At the PBE level, LaRu$_2$ [Fd$\bar{3}$m, no. 227] (at the lattice parameters of LaAl$_2$) shows a density of states within about 0.2 eV of the Fermi level of 1.730 states/eV per atom.
Experiment gives Ir2P (Fm-3m) a volume of 14.19 Å³/atom (diffraction). According to PET-OMAD-S (machine-learned potential), antifluorite Ir$_2$P has a volume of 14.1 Å³/atom.